Within CAM-B3LYP, Rb2NaNF6 (space group Fm-3m) is found to have a computed E$_g$ (direct) of 7.301 eV.

trichromium dicarbide (Cr$_3$C$_2$) (space group No. 63) was studied in HLE17, where its D(E) averaged from about 0.2 eV below to about 0.2 eV above E$_F$ equals 0.863 states/eV per atom.

Within DFT (PBEsol), KAlTe$_2$ (space group No. 140) is found to have a speed of sound (shear waves, polycrystal) of 1.781 km s⁻¹ and a Debye temperature derived from elastic moduli of 186.7 K.

Within MS0, NbWMo2Te8 (space group Pmm2) is found to have a D(E) averaged from about 0.4 eV below to about 0.4 eV above E$_F$ of 0.357 states/eV per atom.

SrBi$_2$S$_4$ (space group No. 166) (ordered R$\bar{3}$m structure with 20% unlike-atom pairs) was studied in PET-OMat-S (machine-learned potential) (remark: doubtful: it includes the strain energy of another functional's geometry), where its ΔH$_f$ equals -0.6 eV per atom.

Y$_4$IrO$_3$ (space group No. 65) was studied in r2SCAN meta-GGA, where its D$_{calc}$ equals 7.452 g/cm3, its ⟨d$_{NN}$⟩ equals 2.503 Å, its a-axis length equals 7.295 Å, its length of lattice vector b equals 10.27 Å, its c lattice constant equals 3.544 Å and its O-site bond length averaged over the 6 nearest neighbours equals 2.521 Å.

Na$_2$AgCoCl$_6$ (space group No. 164) was studied in DFT (PBEsol), where its hole conductivity effective mass (directional harmonic mean) equals 2.489 mₑ.

Within SevenNet-l3i5+D3(BJ) (machine-learned potential), lanthanum orthoniobate (LaNbO$_4$) (space group No. 141) is found to have a bulk modulus of 112 GPa. As measured, LaNbO4 (C2/c) has a bulk modulus of 111 GPa (high-pressure study to 3.3 GPa).

Within PET-OMAD-S (machine-learned potential), SnZnSe$_2$ (space group No. 123) is found to have a G$_H$ of 25.67 GPa, a VRH Young's modulus of 67.68 GPa, a C$_{11}$ of 93.63 GPa, a C$_{12}$ of 58.32 GPa, a C$_{13}$ of 33.36 GPa and a C$_{33}$ of 121.5 GPa.

Au$_2$SiTe$_3$ (space group No. 8) was studied in WC, where its computed energy gap equals 0.0 eV.

Within r2SCAN meta-GGA, Ni$_2$Al (space group No. 62) is found to have a D(E) averaged from about 0.4 eV below to about 0.4 eV above E$_F$ of 0.597 states/eV per atom.

MnRuRhGa (space group No. 160) (at 12 GPa) was studied in DFT (PBEsol), where its a-axis length equals 4.138 Å, its c lattice constant equals 10.13 Å, its D$_{calc}$ equals 10.89 g/cm3, its ⟨d$_{NN}$⟩ equals 2.525 Å, its minimum distance from Ru to its nearest neighbors equals 2.518 Å and its maximum first-shell bond length around ruthenium equals 2.540 Å.